| formula | symmetry | system | method | remark | result | measured |
|---|---|---|---|---|---|---|
| cubic Li<sub>3</sub>Bi | Fm-3m | hydrogen interstitial (H<sub>i</sub>) | the study of a defect in HSE06 (on r2SCAN+rVV10's structures) | - | HSE06 donor ionization energy 0.76 eV; E<sub>A</sub> − E<sub>VBM</sub> of the defect (HSE06) 0.05 eV; depth of the deepest CTL from the closest band edge (HSE06 hybrid functional) 0.05 eV | - |
| Na-doped SnSe (10^18.64 cm⁻³) grown at 283 °C with an anion share of 1 | - | - | r2SCAN | an upper limit | log₁₀ of the concentration of compensating charges in cm⁻³ 12 | - |
| Ag<sub>2</sub>BiSbO<sub>6</sub> | R3 | - | HSE06 | - | calculated minimum direct band gap 0.68 eV | - |
| A15 Mo3Si | Pm-3n | (110) surface | r2SCAN | - | surface energy 2.77 J/m2 | - |
| Na-doped SnS (10^18.5 cm⁻³) grown at 280 °C with an anion share of 1 | - | - | HSE (33% exact exchange) defect energies in mass action | - | base-10 logarithm of the hole concentration per cm³ 18.51; dopant supersaturation -0.0905 eV | - |
| praseodymium indium gallium oxide (Pr<sub>2</sub>InGaO<sub>6</sub>) | R-3 | - | r2SCAN | 4f moments left out | magnetic moment per atom 0.00 μB per atom | - |
| Si: the Si(001) surface with 1 B, 1 P and 3 H added, and 1 Si removed, structure 754ccd | - | - | r2SCAN | - | E − E<sub>start</sub> -1.43 eV | - |
| beta-HfNI | - | (0001) facet | rev-vdW-DF2 | - | VBM depth below vacuum 5.21 eV | - |
| Pt3CuB | Pm-3m | (100) surface, another cut | r2SCAN | - | surface energy 1.10 J/m2 | - |
| Mg<sub>4</sub>P<sub>6</sub>N<sub>12</sub>S | I-43m | - | r2SCAN | - | ρ<sub>calc</sub> 2.82 g/cm³; decomposition energy ΔE<sub>d</sub> (compound minus competing phases) -98 meV atom⁻¹; energy of cohesion 4.83 eV/atom | - |
| cancrinite-type AlPO<sub>4</sub> at 3 bar and 440 K | - | - | PBE-D3(BJ) | - | framework energy relative to the quartz phase 10.4 kJ/mol per T | - |
| VCo | P4/mmm | - | PBE | - | maximum local moment m<sub>max</sub> 0.23 μ_B; magnetisation μ<sub>0M</sub> 0.00 T; abs((N_↑ − N_↓)/(N_↑ + N_↓)) at E<sub>F</sub> 0.0 %; energy of the lowest non-ferromagnetic order relative to the ferromagnetic state -1 meV per magnetic atom | - |
| nickel palladium oxide (NiPdO<sub>4</sub>) | P2/c | - | HSE06 | - | calculated E<sub>gap</sub> 0.99 eV | - |
| Ba<sub>2</sub>CuO<sub>2</sub>I | Pmmn | - | r2SCAN+rVV10 | - | frequency of the lowest-lying optic mode at the zone centre 36 cm^-1; highest optical phonon frequency for q → 0 including the nonanalytic term 677 cm^-1 | - |
| MoS2: monolayer MoS2 with 1 Mo, 1 N and 2 O added, and 2 S removed, structure bb8887 | - | - | r2SCAN | - | E − E<sub>start</sub> 0.05 eV | - |
| KLiNb2O6 | R3 | - | HSE06+D3 | - | calculated E<sub>gap</sub> 4.42 eV | - |
| La-Ru-Al compound La<sub>2</sub>Ru<sub>2</sub>Al | Cmce | - | r2SCAN | - | formation enthalpy -0.45 eV/atom | - |
| Zn-doped GaAs (10^18.7 cm⁻³) grown at 800 °C with an anion share of 0 | - | - | r2SCAN | - | base-10 logarithm of the hole concentration per cm³ 18.70; acceptor ionization energy E<sub>A</sub> 0.0222 eV; dopant supersaturation -0.485 eV | - |
| Mo<sub>3</sub>Ge<sub>4</sub>Si<sub>2</sub> | I4/mmm | - | r2SCAN | - | magnetic moment per atom 0.00 μB per atom | - |
| Sm<sub>2</sub>MgCF<sub>4</sub> | R-3m | - | r2SCAN | - | formation enthalpy -3.00 eV/atom | - |
| lutetium iridium germanide (LuIrGe<sub>2</sub>) | Immm | - | r2SCAN | - | ρ<sub>calc</sub> 11.55 g/cm³; decomposition energy ΔE<sub>d</sub> (compound minus competing phases) -9 meV atom⁻¹; energy of cohesion 5.58 eV/atom; total DOS at the Fermi energy 0.31 per eV per atom | - |
| actinium ruthenium boride (AcRu<sub>2</sub>B<sub>2</sub>) | Fddd | (111) facet | PBE | - | vacuum work function 2.71 eV | - |
| LaHBr | R-3m | - | vdW-DF-cx | - | V/N 23.9 Å³ per atom | - |
| Pb2AlSbO6 | Fm-3m | - | r2SCAN+rVV10 | - | formation enthalpy -1.92 eV/atom | - |
| silver aluminum selenide (AgAlSe<sub>2</sub>) | P3m1 | - | r2SCAN+rVV10 | - | calculated E<sub>gap</sub> 1.48 eV | AgAlSe2 (I-42d): band gap = 2.55 eV |
| aluminum tantalum oxide (AlTaO<sub>4</sub>) | C2/m | - | r2SCAN | - | formation enthalpy -3.20 eV/atom | - |
| Ga-Al compound Ga<sub>2</sub>Al<sub>3</sub> | P-3m1 | - | r2SCAN | - | V/N 16.6 Å³ per atom | - |
| potassium beryllium sulfide (K<sub>2</sub>Be<sub>3</sub>S<sub>4</sub>) | Ibam | phosphorus substituting for sulfur (P<sub>S</sub>) | r2SCAN, against HSE06's band edges | - | donor depth below E<sub>c</sub> 3.13 eV; dopant's acceptor transition level relative to the VBM 2.00 eV; ionisation energy of the defect's deepest level with respect to the closer band edge 2.00 eV | - |
| Mo<sub>2</sub>GaC MAX phase | - | - | r2SCAN | - | V/N 13.2 Å³ per atom | - |
| Al4C3 | Fd-3m | - | r2SCAN | - | V/N 11.2 Å³ per atom | Al4C3 (R3m): volume = 11.39 Å³/atom (diffraction) |
| Ba-Zn-Bi compound Ba<sub>2</sub>ZnBi<sub>2</sub> | Ibam | - | r2SCAN+rVV10 | - | ρ<sub>calc</sub> 6.76 g/cm³; decomposition energy ΔE<sub>d</sub> (compound minus competing phases) -35 meV atom⁻¹; energy of cohesion 3.18 eV/atom | - |
| yttrium rhodium carbide (YRh<sub>3</sub>C) | Pm-3m | - | PBE | - | magnetic moment per atom 0.00 μB per atom | - |